CaAlSiN₃ (CASN) (space group Cc, no. 9)
functional: DFT (PBEsol)
cell volume per atom: 11.7 Å³ per atom

CsCl-type LuIr
functional: r2SCAN+D4
cell volume per atom: 18.4 Å³ per atom
experiment: volume = 18.50 Å³/atom (diffraction)

Cs5P5Se12 (space group P-4)
functional: BEEF-vdW
cell volume per atom: 36.8 Å³ per atom
experiment: volume = 33.46 Å³/atom (292 K, diffraction)

bowieite (rhodium(III) sulfide)
functional: vdW-DF3-opt2
cell volume per atom: 15.7 Å³ per atom
experiment: volume = 15.54 Å³/atom (diffraction)

cubic thallium cadmium sulfate
functional: BEEF-vdW
cell volume per atom: 15.9 Å³ per atom
experiment: volume = 14.89 Å³/atom (295 K, diffraction)

vacancy-ordered double perovskite Cs2SnBr6 (space group Fm-3m)
functional: vdW-DF2
cell volume per atom: 38.7 Å³ per atom

rock-salt HfN (space group Fm-3m)
functional: PET-OMat (a learned potential that was trained on PBE), at its own relaxed structure and not DFT's
cell volume per atom: 11.7 Å³ per atom
experiment: volume = 11.53 Å³/atom (diffraction)

RuO₂ (ruthenium dioxide) (space group Pa-3, no. 205)
functional: DFT-LDA
cell volume per atom: 9.1 Å³ per atom
experiment: RuO2 (P42/mnm): volume = 10.46 Å³/atom (diffraction)

cubic perovskite cesium calcium chloride
functional: r2SCAN+rVV10
cell volume per atom: 30.9 Å³ per atom

monoclinic barium orthotitanate
functional: DFT-LDA
cell volume per atom: 16.7 Å³ per atom
experiment: volume = 17.61 Å³/atom (diffraction)

CuH (space group P63mc)
functional: r2SCAN0
cell volume per atom: 8.0 Å³ per atom
experiment: volume = 8.36 Å³/atom (diffraction)

hcp yttrium
functional: r2SCAN+D4
cell volume per atom: 33.5 Å³ per atom
experiment: volume = 33.01 Å³/atom (diffraction)

TlAsSe₂ (space group P2₁/c, no. 14)
functional: BLYP
remark: it relaxed far from the starting structure
cell volume per atom: 40.1 Å³ per atom
experiment: volume = 27.29 Å³/atom (293 K, diffraction)

ThSi2-type barium digermanide
functional: optB86b-vdW
cell volume per atom: 27.8 Å³ per atom
experiment: volume = 27.76 Å³/atom (diffraction)

TiS₃ (titanium trisulfide) (space group P2₁/m, no. 11)
functional: LAK
cell volume per atom: 19.8 Å³ per atom
experiment: volume = 18.12 Å³/atom (293 K, diffraction)

antifluorite beryllium carbide
functional: r2SCAN0
cell volume per atom: 6.7 Å³ per atom
experiment: volume = 6.77 Å³/atom (diffraction)

CdO (cadmium oxide) (space group Fm-3m, no. 225)
functional: rev-vdW-DF2
cell volume per atom: 13.2 Å³ per atom
experiment: volume = 12.95 Å³/atom (diffraction)

pseudo-hollandite TlCr₅Se₈
functional: MS2
cell volume per atom: 21.0 Å³ per atom
experiment: volume = 20.76 Å³/atom (diffraction)

IrAs3 (space group Im-3)
functional: vdW-DF-cx
cell volume per atom: 19.2 Å³ per atom
experiment: volume = 18.97 Å³/atom (diffraction)

L21 Pd₂ZrSn
functional: vdW-DF2
cell volume per atom: 19.8 Å³ per atom

rock-salt AgBr (space group Fm-3m)
functional: HSE06 hybrid DFT
cell volume per atom: 24.9 Å³ per atom
experiment: volume = 24.04 Å³/atom (diffraction)

CsCl-type cesium bromide (space group Pm-3m, no. 221)
functional: revPBE
cell volume per atom: 46.7 Å³ per atom

B2 IrAl (space group Pm-3m, no. 221)
functional: LAK
cell volume per atom: 13.5 Å³ per atom

beta-brass (CuZn)
functional: DFT-LDA
cell volume per atom: 11.8 Å³ per atom
experiment: volume = 12.77 Å³/atom (diffraction)

BaY2CuO5 (space group Pnma)
functional: r2SCAN+D3
cell volume per atom: 13.5 Å³ per atom
experiment: volume = 13.64 Å³/atom (293 K, diffraction)

crocoite (lead chromate)
functional: HSE06 hybrid DFT
cell volume per atom: 15.2 Å³ per atom
experiment: volume = 14.62 Å³/atom (diffraction)

cubic yttrium oxide
functional: DFT (PBEsol)
cell volume per atom: 14.7 Å³ per atom
experiment: volume = 14.89 Å³/atom (diffraction)

monoclinic potassium lutetium tungstate
functional: r2SCAN meta-GGA
cell volume per atom: 12.8 Å³ per atom
experiment: volume = 12.78 Å³/atom (293 K, diffraction)

LaIr₃ (space group R-3m, no. 166)
functional: HSE06 hybrid DFT
cell volume per atom: 18.3 Å³ per atom

Y₃Ga₅O₁₂ (yttrium gallium garnet) (space group Ia-3d, no. 230)
functional: HSEsol
cell volume per atom: 11.3 Å³ per atom
experiment: volume = 11.55 Å³/atom (diffraction)

BaZnF₄ (barium zinc fluoride) (space group Cmc2₁, no. 36)
functional: rev-vdW-DF2
cell volume per atom: 15.0 Å³ per atom
experiment: volume = 14.79 Å³/atom (50 K, diffraction)

GaMo4S8 (space group F-43m)
functional: rVV10
cell volume per atom: 18.6 Å³ per atom
experiment: volume = 17.77 Å³/atom (diffraction)